DFT results

Q: What does PBE+D3(BJ) give for 1T-hafnium(IV) sulfide in P-3m1, #164 (uniaxial strain ∥ [1-100]: +1%)?
A: The direction-averaged hole mass mh (harmonic mean) is 0.669 m_e, the E_strain is 0.873 meV atom⁻¹ and the longitudinal stress in uniaxial tension (+) or compression (−) is 1.374 GPa.

Task: estimate the r2SCAN+D3(BJ) result for La2GeBr2 in R-3m (on the lattice of La2GeI2).
Answer: C11 54.57 GPa, C12 10.24 GPa, C13 -1.69 GPa, C33 1.42 GPa and C44 -7.63 GPa

Q: What does PET-OMAD-S (machine-learned potential) give for ordered Si0.25Ge0.75O2 in C2, #5 (uniaxial strain ∥ [010]: +1%)?
A: The volume per atom is 14.8 Å3/atom.

Q: What does PBEsol give for ordered AlAs0.5Sb0.5 in Pmn21, #31 (uniaxial strain ∥ [010]: -3%)?
A: The length of lattice vector a is 4.195 angstrom, the length of lattice vector b is 8.147 angstrom, the lattice constant c is 5.982 angstrom, the D_calc is 4.072 g cm⁻³, the ⟨dNN⟩ is 2.495 angstrom and the minimum first-shell distance around Sb is 2.633 angstrom.

Q: What does r²SCAN give for VSnS4 in P3m1, #156 (FM)?
A: The magnetization M is 0.17 Bohr magnetons per atom.

Q: What does PBE give for cadmium germanium nitride in R3m, #160 (constrained to the CdSiN2 lattice) (remark: doubtful)?
A: The DOS within ~0.2 eV of EF is 0.067 states/eV per atom.

Task: estimate the GFN1-xTB (tight binding) result for ordered Ge0.5Si2.5N4 in Pm, #6 (uniaxial strain ∥ [010]: +2%).
Answer: direction-averaged hole mass mh (harmonic mean) 1.801 m_e, E_strain 4.356 meV atom⁻¹ and longitudinal stress in uniaxial tension (+) or compression (−) 6.038 GPa

Task: estimate the HSE06@PBE result for KBiSn2O6 in P4/mmm.
Answer: calculated lowest direct bandgap 4.347 eV

Task: estimate the PBE result for WTiO4 in Cmmm, #65 (uniaxial strain ∥ [010]: +3%).
Answer: DOS within ~0.2 eV of EF 0.623 states/eV per atom, E_strain 10.88 meV atom⁻¹ and longitudinal stress in uniaxial tension (+) or compression (−) 10.46 GPa

Q: What does PBE give for InSbNAs in P3m1, #156?
A: The lowest q = 0 optical phonon frequency ν_opt (minus sign if imaginary) is 66.20 cm⁻¹.

Task: estimate the PBEsol result for Rb2O6IBr in R3m, #160 (+1.5% biaxial strain parallel to (10-10)).
Answer: E_strain 1.021 meV atom⁻¹ and average in-plane stress (tensile positive) 0.573 GPa

Task: estimate the PBE result for ordered Hf0.5Zr0.5Se2 in C2/m, #12 (remark: doubtful: the gap is so narrow that the bands may be crossed or inverted).
Answer: calculated band-gap energy 0.12 eV

Q: What does rev-vdW-DF2 give for CuMnSeTe in Fmm2 (remark: not the ground state)?
A: The volume per atom is 22.1 Å3/atom.

Task: estimate the PBE result for TbNi5Hg in R-3m, #166.
Answer: length of lattice vector a 4.868 angstrom and lattice constant c 29.53 angstrom

Q: What does LDA give for SiCl3 in C2/m (remark: without LO-TO splitting)?
A: The maximum zone-center phonon frequency (no LO-TO splitting) is 619 cm⁻¹.

Task: estimate the PBE result for YSc4GaN6 in C2, #5 (constrained to the YSc4InN6 lattice).
Answer: calculated lowest direct bandgap 1.401 eV

Task: estimate the GW (G₀W₀@PBE) result for AlTaO4 in P-4m2.
Answer: calculated lowest direct bandgap 4.721 eV

Q: What does PBEsol give for TaZr2W4Al in P4/mmm, #123 (constrained to the TaNb2W4Al lattice)?
A: The DOS within ~0.2 eV of EF is 0.992 states/eV per atom.

Q: What does PBEsol give for SnGe3Si8 in P3m1, #156 (remark: doubtful: it includes the strain energy of another functional's geometry)?
A: The ΔEf is 0.07 eV/atom.

Task: estimate the PBE result for Ga4P2AsSb in Amm2, #38.
Answer: calculated band-gap energy 0.00 eV

Task: estimate the LDA result for ordered Ge0.75Si0.25 in R3m, #160.
Answer: lowest q = 0 optical phonon frequency ν_opt (minus sign if imaginary) 65.27 cm⁻¹

Task: estimate the PBEsol result for NbW in Cmmm (at 9 GPa).
Answer: DOS within ~0.2 eV of EF 0.576 states/eV per atom

Task: estimate the LDA result for ordered Mg0.25Zn0.75O in Pm, #6.
Answer: calculated band-gap energy 1.26 eV
When Mg0.25Zn0.75O (alloy, P63mc) is measured, the band gap is 3.83 eV (film, optical absorption).

Task: estimate the PET-OMat-S (machine-learned potential) result for Hg5Se4Te in I-4m2.
Answer: ΔEf -0.18 eV/atom

Task: estimate the LDA result for NaLiNb2O6 in R3, #146 (uniaxial strain ∥ [0001]: -3%).
Answer: calculated lowest direct bandgap 3.058 eV

Q: What does SevenNet-0 (machine-learned potential) give for LuTbMn4 in F-43m, #216?
A: The Voigt–Reuss–Hill shear modulus is 9.63 GPa, the Young's modulus E in the Hill approximation is 28.01 GPa, the C11 is 115.2 GPa, the C12 is 97.26 GPa, the C44 is 10.10 GPa and the isotropic Poisson ratio (VRH) is 0.455.

Q: What does PBEsol give for a two-dimensional crystal of TbLaTe6?
A: The magnetization M is 0.76 Bohr magnetons per atom.

Q: What does SevenNet-0 (machine-learned potential) give for GaAlS3 in C2/m, #12 (remark: without LO-TO splitting)?
A: The maximum zone-center phonon frequency (no LO-TO splitting) is 367 cm⁻¹.

Q: What does r²SCAN give for nickel monogermanide in P63/mmc, #194 (remark: doubtful: it includes the strain energy of another functional's geometry)?
A: The energy relative to the Pnma phase is 27.59 meV atom⁻¹.

Q: What does PBE give for ordered RuSn0.75Si0.25 in R3, #146?
A: The volume per atom is 16.6 Å3/atom.

Q: What does r²SCAN give for Zr4NbN5 in R-3m, #166?
A: The DOS within ~0.2 eV of EF is 0.326 states/eV per atom.

Q: What does r²SCAN give for Co2NiSi6 in P-3m1, #164?
A: The length of lattice vector a is 3.759 angstrom, the lattice constant c is 9.261 angstrom, the D_calc is 5.057 g cm⁻³, the ⟨dNN⟩ is 2.284 angstrom, the minimum first-shell distance around Si is 2.264 angstrom and the maximum first-shell Si–neighbour separation r_max is 2.664 angstrom.